Computed values

| formula | space group | case | functional | K0 [GPa] | expt. |
|---|---|---|---|---|---|
| Ba₂Cd₃Bi₄ intermetallic | Cmce | - | DFT-r2SCAN | 38 | - |
| Mn₆Si₂B | P6̄2m | - | DFT-PBEsol | 190 | - |
| scandium aluminum nitride (ScAl₃N₄) | Amm2 | - | r²SCAN+rVV10 | 190 | - |
| tetragonal TlInTe₂ | I4/mcm | - | r²SCAN+rVV10 | 27 | bulk modulus 19.4 GPa (tetragonal TlSe-type (B37), powder, high-pressure synchrotron XRD) |
| Sc₃Se₃S | I4₁32 | - | DFT-r2SCAN | 63 | - |
| rhombohedral K₂Sn₂O₃ | - | - | r²SCAN+rVV10 | 36 | - |
| CuNiS2 | Cmc21 | - | r²SCAN+rVV10 | 92 | - |
| Mg4Te3Se | Pm-3m | - | DFT-r2SCAN | 53 | - |
| YZrRu₂ intermetallic | P4/mmm | - | DFT-r2SCAN | 153 | - |
| orthorhombic IrSi | - | - | DFT-r2SCAN | 228 | - |
| rubidium cobalt oxide (Rb₆Co₂O₇) | P2₁/c | - | r²SCAN+U | 37 | - |
| SrZnBi2 | I4/mmm | - | r²SCAN+rVV10 | 39 | - |
| ruthenium tantalum sulfide (RuTa₃S₈) | Imm2 | - | DFT-r2SCAN | 39 | - |
| Y₅MgAl₃ intermetallic | P6₃/mcm | - | DFT-r2SCAN | 56 | - |
| copper manganese oxide (CuMnO₃) | P1̄ | - | DFT-r2SCAN | 179 | - |
| Cr₅SiB₂ | I4/mcm | no spin | DFT-r2SCAN | 271 | - |
| tantalum tungsten silicide (Ta₄WSi₃) | I4/mcm | - | DFT-r2SCAN | 240 | - |
| scandium molybdenum germanide (ScMoGe) | Pnma | - | DFT-r2SCAN | 143 | - |
| lanthanum iron rhodium silicide (LaFeRhSi₂) | P4/nmm | - | DFT-r2SCAN | 117 | - |
| neodymium magnesium selenide (Nd₂MgSe₄) | Fd3̄m | - | r²SCAN+rVV10 | 54 | - |
| 2H-MoSe₂ | - | - | r²SCAN+rVV10 | 50 | bulk modulus 45.7 GPa (2H, high-pressure X-ray diffraction) |
| strontium magnesium phosphide (SrMg₂P₂) | P3̄m1 | - | DFT-r2SCAN | 58 | - |
| Te₆O₁₁Cl₂ | Cmcm | - | r²SCAN+rVV10 | 44 | - |
| yttrium copper sulfide (YCu₃S₃) | R3̄ | - | DFT-r2SCAN | 84 | - |